| Formula | Symmetry | System | Functional | Remark | Result | lab value |
|---|---|---|---|---|---|---|
| RhCu₂GeSe₄ | I-42m | - | HSE06 | - | calculated energy gap 0.74 eV | - |
| Mn₂GeO₆ | P-31m | (0001) surface | r2SCAN | - | ionization potential (IP) 8.25 eV | - |
| Ni₂Rb₃Se₄ | C2 | - | r2SCAN | the magnetic order is undecided | site magnetic moment (max.) 0.40 μ_B; magnetization 0.04 T; magnitude of the spin polarisation of the Fermi-level density of states 100 %; energy by which FM order is favored over the best competing order 0.0 meV per magnetic atom | - |
| lutetium pyrosilicate | P4₁2₁2 | - | HSE06 | - | calculated energy gap 7.00 eV | Lu2Si2O7 (C2/m): optical gap = 7.15 eV (10 K, exciton peak in synchrotron VUV luminescence excitation) |
| In₅Ge₄Se₁₄ | C2/m | - | r2SCAN+rVV10 | - | D_calc 5.55 g/cm3; energy relative to competing phases 33 meV per atom; cohesive energy 3.42 eV per atom; DOS(E_F) 0.41 per eV per atom | - |
| Te2O5 | P21 | (001) surface | r2SCAN | - | ionization potential (IP) 7.45 eV | - |
| Sn₈TiThCr₇As₇O₄₈ | C2 | - | r2SCAN+U | the magnetic order is undecided | total magnetic moment per atom 0.04 μB/atom | - |
| Al₂Ni₃Si₂ | R-3m | - | r2SCAN | - | atomic volume 12.3 Å^3/atom | - |
| Al₃GaGe₄As₄O₂₄ | Pmm2 | - | r2SCAN+rVV10 | - | total magnetic moment per atom 0.00 μB/atom | - |
| GaAlS3 | P31c | - | r2SCAN | - | atomic volume 20.9 Å^3/atom | - |
| Lu2Y5Ni2 | C2/c | - | r2SCAN+rVV10 | - | D_calc 6.39 g/cm3; energy relative to competing phases 15 meV per atom; cohesive energy 4.70 eV per atom; DOS(E_F) 0.92 per eV per atom | - |
| VBa₃O₅ | P4/mmm | - | r2SCAN | - | bulk modulus B_0 97 GPa | - |
| CrC₁₆S₇F₄₈ | Cm | - | r2SCAN+rVV10 | - | total magnetic moment per atom 0.00 μB/atom | - |
| Ga₄Zn₂Ir₂Co₃ | P-3m1 | - | PBEsol | - | atomic volume 13.3 Å^3/atom | - |
| TaMoS4 | Pmma | - | r2SCAN | - | bulk modulus B_0 41 GPa | - |
| NaSiBO4 | Cc | - | r2SCAN | - | D_calc 2.88 g/cm3; energy relative to competing phases 23 meV per atom; cohesive energy 6.03 eV per atom | - |